Compound	Symmetry	System	Method	Remark	Result	measured
wurtzite zinc(II) oxide	-	-	PBE	-	hole mass (harmonic mean over directions) 0.405 m_e	hole mass 0.59 m_e (overall value)
scheelite-type lead(II) molybdate	-	-	LDA	-	hole mass (harmonic mean over directions) 1.217 m_e	-
CdPb₃F₈	Pm3̄m	-	PBEsol	-	hole mass (harmonic mean over directions) 2.321 m_e; shear modulus (Hill average) 25.12 GPa; Young's modulus (Hill average) 68.55 GPa; highest zone-centre vibration of the computed cell 342.7 cm⁻¹; energy of mixing from PbF2 and CdF2 in the Fm-3m structure 10.13 meV/atom; Poisson's ratio (Hill average) 0.364	-
YScN2	P3m1	-	r2SCAN	-	hole mass (harmonic mean over directions) 0.461 m_e	-
GaAl₂N₃	I4̄m2	-	PBE	doubtful	hole mass (harmonic mean over directions) 0.572 m_e	-
InBPSb	R3m	biaxially strained by -1.5% in the (0001) plane	WC	doubtful: the gap is so narrow that the bands may be inverted	hole mass (harmonic mean over directions) 0.164 m_e	-
akimotoite (magnesium metasilicate)	R3̄	pressurized to 3 GPa	PBEsol	doubtful	hole mass (harmonic mean over directions) 2.458 m_e	-
wurtzite boron nitride	-	biaxially strained by -1.6% in the (112̄0) plane	GFN1-xTB (tight binding)	-	hole mass (harmonic mean over directions) 0.991 m_e; energy relative to the unstrained cell 9.895 meV/atom; mean in-plane stress, positive in tension -17.23 GPa	-
cubic barium difluoride	-	pressurized to 5 GPa	PBEsol	doubtful	hole mass (harmonic mean over directions) 3.220 m_e	-
CaF2	Fm-3m	-1% biaxial strain in the (111) plane	PBE+D3	-	hole mass (harmonic mean over directions) 2.004 m_e; energy relative to the unstrained cell 1.063 meV/atom; mean in-plane stress, positive in tension -1.234 GPa	-
Al₂PSb	P4̄m2	uniaxial ε_[001] = +1.5%, ε⊥ = 0	LAK	-	hole mass (harmonic mean over directions) 0.262 m_e; energy relative to the unstrained cell 1.927 meV/atom; uniaxial stress, positive in tension 1.622 GPa	-
zinc-blende AlP	F-43m	+2.4% uniaxial strain along [001]	LDA	-	hole mass (harmonic mean over directions) 0.343 m_e; energy relative to the unstrained cell 3.139 meV/atom; uniaxial stress, positive in tension 2.178 GPa	-
HgZn2S3	I-4m2	-	revPBE	-	hole mass (harmonic mean over directions) 0.299 m_e	-
InAlP2	P-4m2	on the lattice of GaAlP2	r2SCAN	-	hole mass (harmonic mean over directions) 0.298 m_e	-
InGaAlP₃	P3m1	-	PBEsol	-	hole mass (harmonic mean over directions) 0.236 m_e	-
O3-NaRhO2	R-3m	-1.5% biaxial strain in the (0001) plane	MS2	-	hole mass (harmonic mean over directions) 3.080 m_e	-
zinc-blende aluminium arsenide	-	-	PBE+D3(BJ)	-	hole mass (harmonic mean over directions) 0.239 m_e	-
rock-salt AgCl	Fm-3m	at 2 GPa	PBEsol	-	hole mass (harmonic mean over directions) 0.604 m_e; shear modulus (Hill average) 7.87 GPa; Young's modulus (Hill average) 22.74 GPa; elastic constant C11 96.99 GPa; elastic constant C12 52.38 GPa	AgCl (Fm-3m) at ambient pressure: shear modulus 8.03 GPa (isotropic average of measured elastic constants), Young's modulus 19.99 GPa (single crystal); AgCl (NaCl structure, Fm-3m) at ambient pressure: C12 36 GPa; AgCl (cubic, Fm-3m) at ambient pressure: C11 59.6 GPa (single crystal, 298 K)
NaLi₂Bi	Fm3̄m	-	r2SCAN	-	hole mass (harmonic mean over directions) 0.175 m_e	-
calcite-type scandium orthoborate	-	keeping the InBO₃ lattice	LDA	doubtful	hole mass (harmonic mean over directions) 1.673 m_e	-
BeTe	F-43m	-	PW91	-	hole mass (harmonic mean over directions) 0.282 m_e	-
caesium hexafluorobromate	R3̄	-	PW91	doubtful	hole mass (harmonic mean over directions) 4.707 m_e	-
zinc-blende cadmium(II) telluride	-	-	PBEsol	-	hole mass (harmonic mean over directions) 0.136 m_e; shear modulus (Hill average) 14.03 GPa; Young's modulus (Hill average) 37.82 GPa; elastic constant C11 52.83 GPa; elastic constant C12 35.84 GPa	hole mass 0.72 mₑ (of the heavy hole), shear modulus 14.2 GPa, Young's modulus 38.4 GPa, C11 53.3 GPa (zinc blende), C12 37.4 GPa (293 K)
cristobalite-type boron orthophosphate	-	biaxially strained by +1.5% in the (001) plane	PBEsol	doubtful	hole mass (harmonic mean over directions) 2.760 m_e	-